Calculated properties

Formula  Symmetry  Case  Method  Remark  Result  expt.
InGaAsSb  Pmm2, No. 25  (001) biaxial strain, ε = +0.75%  DFT-PBEsol  -  strain-induced change in total energy 0.615 meV atom⁻¹; average in-plane stress (σ_xx + σ_yy)/2 (tensile > 0) 0.568 GPa  -
SnSeTe  P3m1  -  DFT-PBE  -  calculated band gap 0.0 eV  -
indium gallium antimonide InGaSb2  Cm, No. 8  Cm chemical order, 54% hetero-pairs  DFT-PBEsol  -  density ρ 5.628 g/cm³; average nearest-neighbor distance ⟨d_NN⟩ 2.691 Å; lattice parameter a 15.50 Å; lattice constant b 8.937 Å; lattice constant c 7.735 Å; angle between the a and c axes of the conventional cell 109.5 °  -
manganese rhodium silicide MnRhSi  Pnma, No. 62  -  DFT-PBE  -  volume per atom 14 Å³ per atom  -
titanium molybdenum nitride TiMoN2  P3m1, No. 156  (10-10) biaxial strain, ε = -4.5%  WC  -  density of electronic states g(E) within roughly 0.4 eV on either side of the Fermi level 0.424 states/eV per atom  -
HgSiNP  P3m1, No. 156  -  PET-OMat-S (machine-learned potential)  -  volume per atom 18 Å³ per atom  -
phenacite-type germanium nitride  -  -  DFT-r2SCAN  -  volume per atom 12 Å³ per atom  -
magnesium zinc oxide MgZn6O7  Imm2, No. 44  (001) biaxial strain, ε = +1%  r2SCAN+D4  -  calculated smallest direct gap 1.341 eV  -
NbReS4  -  sheet, +2.4% biaxial strain in its plane  DFT-PBEsol  without LO-TO splitting  highest optical phonon frequency at Γ 439 cm^-1  -
TaAl intermetallic  C2/m, No. 12  -  DFT-PBE  -  volume per atom 17 Å³ per atom  -
TaMoW2  P2/m  -  SevenNet-0 (machine-learned potential)  without LO-TO splitting  highest optical phonon frequency at Γ 184 cm^-1  -
In2SeS  P-3m1, No. 164  -  LAK  -  conduction-band effective mass 0.16 m_0  -
zirconium cobalt arsenide ZrCoAs  P42/mmc, No. 131  -  HSEsol  -  calculated band gap 0.0 eV  -
WS2 (tungsten disulfide)  P63/mmc, No. 194  (0001) biaxial strain, ε = +3.6%  PET-OMat-S+D3(BJ) (machine-learned potential)  -  volume per atom 19 Å³ per atom  unstrained WS2 (P63/mmc): volume = 17.68 Å³/atom (diffraction)
PbHg3SeTe3  P4/mmm, No. 123  -  PET-OMat-S (machine-learned potential)  -  volume per atom 30 Å³ per atom  -
titanium chromium nitride Ti2CrN3  P-3m1, No. 164  -  DFT (LDA)  -  magnetic moment 0.3 μB/atom  -